Simulation summary

## Ga4P2AsSb (space group Cm)
GFN1-xTB (tight binding) results
V/N: 24.3 A^3/atom

## Ga3AlSb4 (space group Cm), +2.4% biaxial strain in the (001) plane
PBEsol+D3(BJ) results
V/N: 29.1 A^3/atom

## AgAu5Sn2 (space group No. 6)
MACE-MPA-0 (machine-learned potential) results
remark: doubtful: it relaxed to a cell whose proportions differ from the given one's by over 8%
V/N: 19.8 A^3/atom

## hexagonal diplatinum silicide, [1-100] axis strained uniaxially by -1.5%
MACE-MPA-0 (machine-learned potential) results
V/N: 14.8 A^3/atom
observed: unstrained Pt2Si (I4/mmm): volume = 15.49 Å³/atom (diffraction)